Calculations on monoclinic Be2AlF7 (C2/m) with r2SCAN yield a calculated band gap of 9.07 eV. With r2SCAN, we obtain for rhombohedral Gd2O (R-3m) a calculated band gap of 0.23 eV. Calculations on cubic lithium nitridovanadate (Li7VN4) (P-43m) with r2SCAN yield a calculated band gap of 2.91 eV. With HSE06, we obtain for Zn2InCr3O8 (C2) a calculated band gap of 4.25 eV. With PBE, we obtain for hexagonal SrCa (P-6m2) a calculated band gap of 0.00 eV. With r2SCAN, we obtain for LaCuSb2 (P4/nmm) a calculated band gap of 0.00 eV. Measurements on it find a band gap of 0 eV (a metal, no gap). With r²SCAN+rVV10, we obtain for trigonal TlPt2Se3 (P-3m1) a calculated band gap of 0.25 eV. With PBE, we obtain for cubic plutonium hexaboride (PuB6) (Pm-3m) a calculated band gap of 0.00 eV.